Simulation summary

RbKLi2Se2 (P4mm) (+3% biaxial strain in the (110) plane) was studied in r²SCAN+D3(BJ), where its volume equals 26 Å³ per atom.
C2H3HgClN (P21/m, #11) was studied in rVV10, where its volume equals 14 Å³ per atom.
Ti2CO (R3m, #160) was studied in N12, where its volume equals 10 Å³ per atom.
Within DFT (r2SCAN), CaN6 (Fddd, #70) is found to have a volume of 13 Å³ per atom.
Within PBEsol+D3(BJ), Ca2Zn3 (P-3m1, #164) is found to have a volume of 23 Å³ per atom.
K3ScV2O8 (P-3m1, #164) was studied in r²SCAN+SOC, where its volume equals 15 Å³ per atom. In experiments on it, the volume is 15.36 Å³/atom (293 K, diffraction).
MgHfSiO5 (Cc, #9) (P = 12 GPa) was studied in DFT-PBEsol, where its volume equals 11 Å³ per atom.
Mo3Al (Cmcm, #63) was studied in DFT (r2SCAN), where its volume equals 15 Å³ per atom.
Al3BN3P (P3m1, #156) was studied in DFT (r2SCAN), where its volume equals 11 Å³ per atom.
Within r²SCAN+SOC, InGa5AlP7 (R3m, #160) is found to have a volume of 21 Å³ per atom.
CuSe (Pmmn, #59) was studied in rVV10, where its volume equals 19 Å³ per atom. In the lab, CuSe (P63/mmc) shows a volume of 19.31 Å³/atom (diffraction).
Within SCAN+rVV10, RbNa4AuP2 (R-3m) is found to have a volume of 25 Å³ per atom.
Within AM05, NaHClBr (Cm, #8) (under biaxial strain of +1.5% in the (100) plane) is found to have a volume of 27 Å³ per atom.
Within r²SCAN+rVV10, Sr2ZrTiO6 (Pm, #6) is found to have a volume of 17 Å³ per atom.
Within PET-OMat-S (machine-learned potential), LaCoP (I41md, #109) is found to have a volume of 19 Å³ per atom.
CdCu (P-6m2, #187) was studied in mBEEF, where its volume equals 16 Å³ per atom.
Within DFT (r2SCAN), V4FeW3 (Im-3m) is found to have a volume of 14 Å³ per atom.
Within DFT-PBEsol, K3Bi3TeS2Se3 (Cm, #8) is found to have a volume of 30 Å³ per atom.
CdHg3ZnS5 (R3m, #160) (P = 1.5 GPa) was studied in BEEF-vdW, where its volume equals 25 Å³ per atom.
SnGe12Si3 (P3m1, #156) was studied in DFT-PBEsol, where its volume equals 23 Å³ per atom.
RuPt (P4/nmm, #129) was studied in SevenNet-0 (machine-learned potential), where its volume equals 15 Å³ per atom.
Within rev-vdW-DF2, Pt3Zn (P4/mmm) is found to have a volume of 15 Å³ per atom. In the lab, Pt3Zn (Pm-3m) shows a volume of 14.75 Å³/atom (diffraction).
Within MACE-MPA-0 (machine-learned potential), RuNi2Zn3 (P4/mmm, #123) is found to have a volume of 13 Å³ per atom.
Within DFT-PBEsol, Pd2AgGa (I4/mmm, #139) is found to have a volume of 15 Å³ per atom.